DFT results

hcp metallic lead (space group P6_3/mmc)
functional: PET-OMat-S (machine-learned potential)
V/N: 32.4 Å^3/atom
measured: volume = 29.31 Å³/atom (diffraction)

P4Se5S (space group Cm)
functional: PBE+D3(BJ)
bulk elastic modulus: 30 GPa

rubidium chloride (RbCl) (space group R-3m), under +1% of biaxial strain in the (111) plane
functional: DFT (PBE)
computed maximum bandgap in the neighbourhood of the Fermi energy: 4.721 eV
computed occupied-unoccupied gap: 4.721 eV
measured: unstrained RbCl (rocksalt, Fm-3m): band gap = 8.2 eV (80 K, direct, Γ15(3/2)-Γ1 interband threshold, optical absorption)

RbYS2 (space group R-3m), (11-20) surface, 6.1 Å film
functional: LAK
remark: doubtful: it includes the strain energy of another functional's geometry
specific surface energy: 0.80 J/m2